Compound	Symmetry	Case	Method	Result	measured
Lu2ZrO5(001) slab	Cmcm	16.1 Å film	HISS+SOC	calculated lowest direct bandgap 5.228 eV	-
InSbTe2(11-20) slab	R3m	6.4 Å film	hybrid DFT (HSE06)	calculated lowest direct bandgap 0.239 eV	-
RbNa2AuO2	Pnnm	(001) surface, 10.1 Å film	hybrid DFT (HSE06)	calculated lowest direct bandgap 2.074 eV	-
HgBr2	P-3m1	freestanding sheet, 2 layers	mBEEF	calculated lowest direct bandgap 2.364 eV	bulk HgBr2 (Cmc21): band gap 3.6 eV
BiNbO4	Cmc21	(110) surface, 11.3 Å film	DFT (PBEsol)	calculated lowest direct bandgap 2.824 eV	bulk BiNbO4 (P-1): band gap 3.36 eV (powder, diffuse reflectance)
ordered In0.5Ga0.5S(010) slab	P21/m	5.5 Å film	r2SCAN+rVV10	calculated lowest direct bandgap 1.722 eV	-
Ba2Nb2O7(110) slab	C2/m	6.2 Å film	HISS+SOC	calculated lowest direct bandgap 6.094 eV	-
BaGaAl(100) slab	P4/nmm	4.4 Å film	N12-SX	calculated lowest direct bandgap 0.503 eV	-
LiLa2SbO6(010) slab	P21/c	8.6 Å film	hybrid DFT (HSE06)	calculated lowest direct bandgap 4.055 eV	-
Cu2SnCl6	R3	sheet, 4 layers	HSE06+D3	calculated lowest direct bandgap 2.232 eV	-
Ag2HgGeS3Te(010) slab	Cm	4.0 Å film	HISS	calculated lowest direct bandgap 2.944 eV	-
ordered Ga0.75Al0.25P0.75Sb0.25	R3m	-	sX-LDA	calculated lowest direct bandgap 0.153 eV	-
ZnAlSbTe(11-20) slab	R3m	4.3 Å film	hybrid DFT (HSE06)	calculated lowest direct bandgap 2.667 eV	-
BaIrAlO6	P312	(11-20) surface, 5.1 Å film	r2SCAN+D3(BJ)	calculated lowest direct bandgap 1.152 eV	-
ordered MgPbSe1.5Te0.5(010) slab	P1	4.2 Å film	DFT (LDA)	calculated lowest direct bandgap 2.094 eV	-
AcBr2I(100) slab	Cmcm	9.6 Å film	hybrid DFT (HSE06)	calculated lowest direct bandgap 3.900 eV	-
RbCaF3	P4/mbm	-	HISS	calculated lowest direct bandgap 9.851 eV	RbCaF3 (Pm-3m): band gap 10.9 eV
ordered In0.8Al0.2P0.2Sb0.8(100) slab	Imm2	6.7 Å film	hybrid DFT (HSE06)	calculated lowest direct bandgap 0.999 eV	-
CaMgO2	-	(010) film, about 9 Å thick, with Cd for the outermost Mg	HSEsol	calculated lowest direct bandgap 3.948 eV	-
Ba3In2Bi4	-	(010) film, about 7 Å thick (on the ordered crystal's own axes)	hybrid DFT (HSE06)	calculated lowest direct bandgap 0.497 eV	-
MgGaNO	Pca21	-	HISS	calculated lowest direct bandgap 4.256 eV	-
WSSe	Pm	freestanding sheet, 4 layers	HSE06+D3(BJ)	calculated lowest direct bandgap 1.930 eV; reciprocal of the direction-averaged inverse hole effective mass 0.758 m_0	WSSe (alloy, P63/mmc): optical gap 1.77 eV (1 layer, micro-photoluminescence peak)
ordered Mg0.25Cd0.25Zn0.5Te(11-20) slab	R3m	6.6 Å film	hybrid DFT (HSE06)	calculated lowest direct bandgap 2.660 eV	-
Fr2RbSb(0001) slab	P63/mmc	6.0 Å film	HISS	calculated lowest direct bandgap 0.857 eV	-